Computed values

Calculations on GaNOZn in Pmc21 with hybrid DFT (HSE06) yield a calculated band gap of 2.67 eV. With mBEEF, we obtain for In2NbNi12V in I4/mmm a calculated band gap of 0.00 eV. With hybrid DFT (HSE06), we obtain for S4SeZn5(100) in I-4m2 (film thickness 3.8 Å) a calculated band gap of 3.72 eV. Calculations on CdPb4S5 in I4/m with hybrid DFT (HSE06) yield a calculated band gap of 1.45 eV. Calculations on AlAsGa2N2 in Imm2 with DFT (PBEsol) yield a calculated band gap of 0.00 eV. Calculations on the (001) surface of Ta4NbC5 in I4/m (8.9 Å film) with DFT (PBEsol) yield a calculated band gap of 0.00 eV. With r2SCAN+SOC, we obtain for GaSrZn(11-20) in P63/mmc (film thickness 6.8 Å) a calculated band gap of 0.00 eV. Calculations on Co5MoPt6 in Immm with DFT (PBEsol) yield a calculated band gap of 0.00 eV. With hybrid DFT (HSE06), we obtain for Ga6LaNi2Pt2 in Amm2 a calculated band gap of 0.00 eV. Calculations on CoNi2V3 in P4/mmm with OFR2 yield a calculated band gap of 0.00 eV. Calculations on Hf4LaO14Y3 in R-3m with PBE0 yield a calculated band gap of 5.94 eV. With hybrid DFT (HSE06), we obtain for NTi2V2 in P4/mmm a calculated band gap of 0.00 eV. Calculations on the (100) surface of HfTaGe in P4/nmm (9.5 Å film) with HISS+SOC yield a calculated band gap of 0.00 eV. Calculations on scheelite-type lutetium orthovanadate(101) (film thickness 4.5 Å) with HSE12s yield a calculated band gap of 5.49 eV. In the lab, bulk LuVO4 (I41/amd) shows a band gap of 3.8 eV (single crystal). With DD-RSH-CAM, we obtain for Ba4GeO8Si in Pm a calculated band gap of 7.56 eV. With DFT (r2SCAN), we obtain for the (101) surface of Sc3RuPd2 in P4/mmm (9.2 Å film) a calculated band gap of 0.00 eV. Calculations on silver antimony sulfide in P2/c with DFT (PBEsol) yield a calculated band gap of 0.70 eV. Experiment gives AgSbS2 (phase not stated) a band gap of 1.72 eV. With hybrid DFT (HSE06), we obtain for MgN2Zn2(10-11) in P-3m1 (film thickness 10.2 Å) a calculated band gap of 1.22 eV. Calculations on AlCsTe2(001) in C2/c (film thickness 11.9 Å) with DFT (r2SCAN) yield a calculated band gap of 2.58 eV. With DFT (r2SCAN), we obtain for CoIr8Rh2 in C2/m a calculated band gap of 0.00 eV. Calculations on Na2PtS2(100) in Cmc21 (film thickness 5.3 Å) with hybrid DFT (HSE06) (remark: doubtful: the k-mesh, or the interpolation on it, may be too coarse) yield a calculated band gap of 0.26 eV. Calculations on GeMg2O8Sn2 in C2 with hybrid DFT (HSE06) yield a calculated band gap of 4.41 eV. Calculations on La4N4PdPt in Cmmm with WC yield a calculated band gap of 0.00 eV. With MS1, we obtain for strontium zinc oxide(10-10) in P3121 (film thickness 16.3 Å) a calculated band gap of 2.35 eV. Experiment gives SrZnO2 (Pnma) a band gap of 3.95 eV (nanostructure, optical absorption edge).